Calculated properties

According to GGA-PBEsol, ordered CdIn0.5Al1.5O4 (Cm) (+3% biaxial strain in the (001) plane) has a mean electron mass of 0.25 electron masses. According to PBE+D3(BJ), ordered InGa0.5Al0.5O3 (Cm) has a calculated smallest direct gap of 1.677 eV. At the GGA-PBEsol level, Ba2H3NO6 (P-62m) (+2.4% biaxial strain in the (0001) plane) shows a lowest optical phonon at the zone centre (negative if imaginary) of -41.66 cm⁻¹, a mean electronic relative permittivity of 2.921, a long-wavelength refractive index (mean over directions) of 1.709 and a birefringence (extraordinary less ordinary index) of -0.053. When unstrained Ba2H3NO6 (P-62m) is measured, the size of the birefringence is 0.08 (at 589.6 nm, retardation in a polarizing microscope). According to PET-OMat-S (machine-learned potential), NbO4V (P-4m2) (remark: without LO-TO splitting) has a top optical phonon of 652 cm⁻¹. According to GGA-PBEsol, ordered Cs0.5Rb0.5GeCl3 (Pm) (-0.8% uniaxial strain along [100]) (remark: doubtful) has a hole mass (harmonic mean over directions) of 2.025 m_e. According to GGA-PBEsol, La4CuAlO8 (C2/m) (-2.4% biaxial strain in the (010) plane) has a lattice constant a of 12.19 Å, a lattice constant b of 5.467 Å, a lattice constant c of 5.468 Å, a density of 7.057 g/cm³, a mean distance to the nearest neighbour of 2.066 Å and a shortest distance from Al to its first shell of neighbours of 1.826 Å. At the rigid-ion Morse (force field) level, Ba2O9SrTi3 (Pmm2) (-3.6% uniaxial strain along [001]) (remark: doubtful) shows an energy relative to the unstrained cell of 8.128 meV/atom and a uniaxial stress, positive in tension of -5.969 GPa. According to GGA-PBEsol, Ag5LiSn2 (Pm) has a density of states within about 0.2 eV of the Fermi level of 0.259 states/eV per atom. At the r²SCAN level, Mo2Si6W (C222) (-1.6% uniaxial strain along [001]) shows a longest distance from Si to its first shell of neighbours of 2.692 Å and a mean transverse strain of 0.432 %. According to GGA-PBE, AuPdSn2 (P-31m) has a calculated band gap of 0.00 eV. According to GFN1-xTB (tight binding), ordered Si0.5Ge0.5 (P3m1) (remark: without LO-TO splitting) has a top optical phonon of 437 cm⁻¹. Experimentally, Si0.5Ge0.5 (diamond-type random alloy, Fd-3m) has a highest zone-centre phonon of 490 cm⁻¹ (film, 300 K, Raman scattering). At the PBEsol+D3(BJ) level, MgCu2-type Al2Lu shows a Poisson's ratio (Hill average) of 0.191, a longitudinal speed of sound in a polycrystal of 5.285 km/s, a transverse speed of sound in a polycrystal of 3.266 km/s and an elastic Debye temperature of 408.2 K. As measured, it has a Debye temperature of 384 K (MgCu2 type, calorimetric, specific heat). According to r²SCAN, SiTaTi (P3212) has a volume of 15.9 Å³ per atom. According to GGA-PBE, PtCrO2 (C2/m) has a density of states within about 0.4 eV of the Fermi level of 0.185 states/eV per atom and a largest spin moment on one atom of 2.674 μB. According to GGA-PBE, Si4VW (Amm2) has a net moment of 0.09 μB per atom. At the DFT-LDA level, AuMnNi2 (Pmm2) (remark: doubtful: it includes the strain energy of another functional's geometry) shows an energy of formation of 0.18 eV per atom.